Benchmark for C20H18O8 (P-1)

Volume
- measured: 9.55 Å³/atom (200 K, diffraction)
- calculated, r2SCAN+rVV10: 8.74 Å³/atom